europium bismuth thorium oxide (EuBiThO5) (P4/nmm); the Hubbard-I limit (on PBEsol, with multiplets scaled to measurement); CT energy (filled bands → 4f): 3.4 eV; mean lanthanide oxidation state in the Hubbard-I limit: 3
TmB2C2 (P4/mbm); GGA-PBE; average volume per atom: 9.9 Å^3/atom; vs experiment: volume = 9.86 Å³/atom (diffraction)
CsRbSe3 (Cmc21); r2SCAN meta-GGA; ΔH_f: -0.98 eV/atom
tantalum niobium boride (Ta2NbB6) (P6/mmm); GGA-PBE; ΔH_f: -0.68 eV/atom
SmRhIn (P-62m); GGA-PBE; crystal density: 9.16 g/cm^3; energy above the convex hull of competing phases: -62 meV atom⁻¹; D(E_F): 0.74 per eV per atom
KClO3 phase II (R3m); the RPA on formation and cohesion (on PBEsol's orbitals); RPA cohesive energy: 2.53 eV/atom; RPA formation energy: -0.71 eV/atom; vs experiment: KClO3 (P21/m): formation enthalpy = -402 kJ/mol, or -0.833 eV/atom
LiScNi6C2 (Fm-3m); GGA-PBE; ΔH_f: -0.15 eV/atom
intermetallic Mn7Rh3 (Cmmm); r2SCAN meta-GGA; maximum on-site magnetic moment: 3.82 Bohr magnetons; magnetization: 0.00 T; Fermi-level spin polarization magnitude: 0.0 %; energy gain of the FM state over the most stable alternative spin configuration: -267 meV per magnetic atom
lanthanum manganese aluminum boride (LaMn2Al2B) (P4/mmm), no spin; GGA-PBE; B_0: 121 GPa
RbZnP3O9 (R3); r2SCAN meta-GGA; ion-clamped dielectric constant (r²SCAN): 2.26
Fe2O(PO4) (I41md), element: Fe; PBEsol+U+V (U and V by linear response); energy gap at the PBEsol+U+V level: 2.29 eV
Cs2CaMnF6 (P4/mmm); r²SCAN+U; maximum on-site magnetic moment: 4.24 Bohr magnetons; magnetization: 0.00 T; energy gain of the FM state over the most stable alternative spin configuration: -12.9 meV per magnetic atom
lutetium copper cobalt oxide (Lu2CuCoO6) (P21/c); r2SCAN meta-GGA; B_0: 208 GPa
CuZnP (F-43m); r2SCAN meta-GGA; total magnetic moment per atom: 0.00 μB per atom
lithium calcium hydride (LiCaH3) (R-3c); r2SCAN meta-GGA; calculated bandgap: 3.03 eV
S7O (Cc); r²SCAN+D4; ΔH_f: -0.12 eV/atom
CoMnF4 (I41md); r²SCAN+U+rVV10; crystal density: 4.27 g/cm^3; energy above the convex hull of competing phases: 6 meV atom⁻¹
Sn2OF2 (C2/m); HSE06+D3; calculated bandgap: 3.23 eV
Ba3Ti2O6(O2) (P1); HSE06 hybrid DFT; calculated smallest direct gap: 3.58 eV
potassium strontium vanadium arsenide (KSr3VAs4) (R3m); GGA-PBE; total magnetic moment per atom: 0.00 μB per atom
francium potassium manganese oxide (Fr2KMnO4) (P21/m); r²SCAN+U; reaction energy for O2 evolution: 6.02 eV per molecule; first-stage gravimetric O2 release capacity: 2.6 %
spinel Cu2GeO4; GGA-PBEsol; maximum on-site magnetic moment: 0.54 Bohr magnetons; magnetization: 0.00 T; energy gain of the FM state over the most stable alternative spin configuration: -52 meV per magnetic atom; vs experiment: ordered moment = 0.89 μB (for Cu, 2 K, neutron powder diffraction)
intermetallic V6PdHg (Pm-3); r2SCAN meta-GGA; total magnetic moment per atom: 0.00 μB per atom
sodium copper fluoride (NaCu2F6) (C2/c); r2SCAN meta-GGA; maximum on-site magnetic moment: 1.05 Bohr magnetons; magnetization: 0.00 T; energy gain of the FM state over the most stable alternative spin configuration: -30 meV per magnetic atom